DFT-r2SCAN gives RhBa4AsBrCl (space group P2/m) (remark: without LO-TO splitting) a highest phonon wavenumber at q = 0 (without LO–TO splitting) of 153 1/cm.

GW (G₀W₀@r2SCAN) gives LaSeCl (space group Pnma) (fixed LaTeCl cell) a calculated lowest direct band-gap energy E_dir of 3.241 eV.

DFT-r2SCAN predicts that ZnKSO4F (space group C2/c) has an E_form of -1.96 eV/atom.

DFT-PBEsol predicts that TiIrCuGa (space group F-43m) has an E_form of -0.51 eV/atom.

DFT-r2SCAN gives AuYF6 (space group R-3) (remark: doubtful: it relaxed to a cell whose proportions differ from the given one's by over 8%) a softest optical mode frequency at q = 0 (negative if unstable) of -292.6 1/cm.

SCAN+rVV10 predicts that ZnMg3Ge2O8 (space group P-3m1) has a hole conductivity effective mass (directional harmonic mean) of 1.482 m_e.

DFT-r2SCAN gives strontium dialuminate (space group C2/c) (remark: without LO-TO splitting) a highest phonon wavenumber at q = 0 (without LO–TO splitting) of 963 1/cm.

DFT-r2SCAN gives BiSbIn2O6 (space group Pmn21) (uniaxially strained by +2% along [001]) a volume of 13.7 Å³/atom.

B1WC predicts that TiHfZnMgN4 (space group P2/m) ((001) biaxial strain, ε = +1.2%) has a calculated lowest direct band-gap energy E_dir of 1.890 eV.

DFT-r2SCAN predicts that GaV3C2 (space group P63/mmc) has a mean density of states in a window of roughly ±0.4 eV centred on EF of 0.512 states/eV per atom.

HISS predicts that BeCdSn2SbAs3 (space group Cm) (-3.6% biaxial strain in the (001) plane, other dimensions held) has a calculated Eg of 0.55 eV.

MACE-MPA-0 (machine-learned potential) predicts that ScNi4Pb (space group Cmmm) (on the lattice of ScNi4Ga) has a softest optical mode frequency at q = 0 (negative if unstable) of -85.75 1/cm.

DFT-HSE06 predicts that InPdHfMg (space group F-43m) has a softest optical mode frequency at q = 0 (negative if unstable) of 61.50 1/cm.

HSE06+BSE predicts that In2AgLi3Cl6 (space group C2) has a refractive index n at 589 nm with electron-hole interaction of 2.283.

MACE-MPA-0 (machine-learned potential) gives ordered MgS0.6Te0.4 (space group I-4m2) a volume of 27.5 Å³/atom.

r2SCAN+D3(BJ) gives Pt4HfSe9Te (space group P3m1) ((0001) biaxial strain, ε = +0.8%) a (0001) out-of-plane strain of -1.373 %.

RPA@PBEsol gives AlNiRuNb (space group F-43m) (remark: doubtful: it includes the strain energy of another functional's geometry) an E_form of -0.43 eV/atom.

MACE-MPA-0 (machine-learned potential) predicts that AuCuSr2O4 (space group P4/mmm) has a volume of 15.7 Å³/atom.

Experimentally, K2SrTa2O7 (I4/mmm) has a band gap of 3.8 eV (powder, diffuse reflectance). DFT-PBEsol predicts that K2SrTa2O7 (space group I4/mmm) has a calculated Eg of 2.09 eV.

DFT-r2SCAN gives nickel diarsenide (space group Pnnm) (fixed NiP2 cell) a room-temperature resistivity of 12.1 μΩ·cm.

DFT-r2SCAN gives Ga3Sc2La (space group P4/mmm) ((001) biaxial strain, ε = +1.6%) a mean density of states in a window of roughly ±0.2 eV centred on EF of 0.472 states/eV per atom, an elastic strain energy of 3.545 meV/atom and a half-trace of the in-plane stress tensor (compression negative) of 1.583 GPa.

DFT-PBEsol predicts that Ca4ZnCdAs4 (space group Cm) (remark: without LO-TO splitting) has a highest phonon wavenumber at q = 0 (without LO–TO splitting) of 251 1/cm.

r2SCAN-L gives AuAgRh2Hf8 (space group I4/mmm) ((110) biaxial strain, ε = -2%) a mean density of states in a window of roughly ±0.4 eV centred on EF of 0.600 states/eV per atom, an elastic strain energy of 11.59 meV/atom and a half-trace of the in-plane stress tensor (compression negative) of -4.445 GPa.

In experiments on WS2 (P63/mmc), a = 3.16 Å (2H) and the density is 7.6 g/cm³. HSE06+D3 predicts that tungstenite (tungsten disulfide) (space group P63/mmc) has a cell parameter a of 3.144 Å, a cell length c of 12.58 Å, a mass density of 7.646 g/cm3, an average distance from each atom to its closest neighbor of 2.391 Å, a smallest first-neighbour distance of sulfur of 2.391 Å and a longest S bond length in the first coordination shell of 2.391 Å.